Relaxed structures from a DFT study of SiGe (F-43m) with Mg on 1.56% of the Si sites (3.7×10²⁰ cm⁻³); ordered alloy, periodic array of neutral dopants, at the undoped r2SCAN lattice

They can include metastable forms, forms that only their symmetry keeps from distorting, and reference structures, such as a clean host or a free molecule. Many lattices were held, and may come from another functional.

A doped cell (64 Ge, 1 Mg and 63 Si atoms), relaxed in r2SCAN on the undoped crystal's lattice:
128
Lattice="0 11.0936 11.0936 11.0936 0 11.0936 11.0936 11.0936 0" pbc="T T T"
Ge -0.001 0.001 0.001
Si 1.383 1.39 1.39
Si 4.16 4.16 1.386
Si 6.933 6.934 1.386
Si 9.704 9.711 1.39
Ge 5.546 2.773 2.773
Ge 2.774 5.545 2.775
Ge 8.321 5.547 2.773
Ge 5.548 8.32 2.775
Si 4.16 1.386 4.16
Si 1.383 4.16 4.16
Si 6.933 4.16 4.16
Si 4.16 6.934 4.16
Si 9.707 6.934 4.16
Si 6.933 9.711 4.16
Si 12.48 9.707 4.153
Si 9.72 12.467 4.176
Ge 2.774 2.775 5.545
Ge 8.321 2.773 5.547
Ge 5.546 5.547 5.547
Ge 8.319 8.32 5.545
Ge 13.852 8.335 5.545
Ge 11.108 11.079 5.545
Ge 2.774 8.319 5.55
Ge 8.396 13.791 5.622
Si 6.933 1.386 6.934
Si 4.16 4.16 6.934
Si 9.707 4.16 6.934
Si 1.383 6.931 6.931
Si 6.934 6.934 6.934
Si 12.482 6.932 6.932
Si 4.163 9.711 6.931
Si 9.705 9.708 6.932
Si 15.255 9.705 6.932
Si 6.949 12.467 6.947
Si 12.479 12.482 6.932
Si 9.72 15.238 6.947
Ge 5.548 2.775 8.32
Ge 8.319 5.545 8.32
Ge 13.852 5.545 8.335
Ge 2.774 5.55 8.319
Ge -0.001 8.319 8.319
Ge 5.544 8.319 8.319
Ge 11.092 8.319 8.319
Ge 16.642 8.335 8.335
Ge 2.774 11.094 8.319
Ge 8.318 11.079 8.335
Ge 13.868 11.095 8.319
Ge 11.108 13.869 8.335
Si 9.704 1.39 9.711
Si 6.933 4.16 9.711
Si 12.48 4.153 9.707
Si 4.163 6.931 9.711
Si 9.705 6.932 9.708
Si 15.255 6.932 9.705
Si 1.387 9.707 9.707
Si 6.926 9.707 9.707
Si 12.48 9.707 9.707
Si 18.035 9.707 9.707
Si 4.163 12.483 9.703
Si 9.705 12.482 9.705
Si 15.255 12.482 9.708
Si 6.933 15.254 9.703
Si 12.48 15.261 9.707
Si 9.704 18.024 9.703
Ge 11.108 5.545 11.079
Ge 2.774 8.319 11.094
Ge 8.318 8.335 11.079
Ge 13.868 8.319 11.095
Ge 5.544 11.095 11.095
Ge 11.092 11.095 11.095
Ge 16.642 11.079 11.079
Ge 2.774 13.864 11.095
Ge 8.319 13.869 11.094
Ge 13.852 13.869 11.079
Ge 19.411 13.87 11.101
Ge 5.548 16.639 11.094
Ge 11.093 16.644 11.095
Ge 16.643 16.638 11.101
Ge 8.323 19.413 11.095
Si 9.72 4.176 12.467
Si 6.949 6.947 12.467
Si 12.479 6.932 12.482
Si 4.163 9.703 12.483
Si 9.705 9.705 12.482
Si 15.255 9.708 12.482
Si 6.934 12.48 12.48
Si 12.482 12.482 12.482
Si 18.011 12.467 12.467
Si 15.24 15.238 12.467
Si 9.707 15.254 12.48
Si 12.484 18.024 12.483
Ge 8.396 5.622 13.791
Ge 16.565 13.791 13.791
Ge 11.108 8.335 13.869
Ge 2.774 11.095 13.864
Ge 8.319 11.094 13.869
Ge 13.852 11.079 13.869
Ge 19.411 11.101 13.87
Ge 11.093 13.869 13.869
Ge 22.179 13.87 13.87
Ge 13.875 16.638 13.87
Ge 11.093 19.413 13.864
Ge 16.643 19.406 13.87
Si 9.72 6.947 15.238
Si 15.24 12.467 15.238
Si 6.933 9.703 15.254
Si 12.48 9.707 15.261
Si 9.707 12.48 15.254
Si 12.484 15.254 15.254
Mg 18.027 15.254 15.254
Si 15.24 18.04 15.27
Ge 5.548 11.094 16.639
Ge 11.093 11.095 16.644
Ge 16.643 11.101 16.638
Ge 13.875 13.87 16.638
Ge 11.093 16.639 16.639
Ge 22.179 16.638 16.638
Ge 19.411 19.406 16.638
Ge 16.565 16.716 16.716
Si 9.704 9.703 18.024
Si 12.484 12.483 18.024
Si 15.24 15.27 18.04
Si 18.011 18.04 18.04
Ge 8.323 11.095 19.413
Ge 11.093 13.864 19.413
Ge 16.643 13.87 19.406
Ge 19.411 16.638 19.406
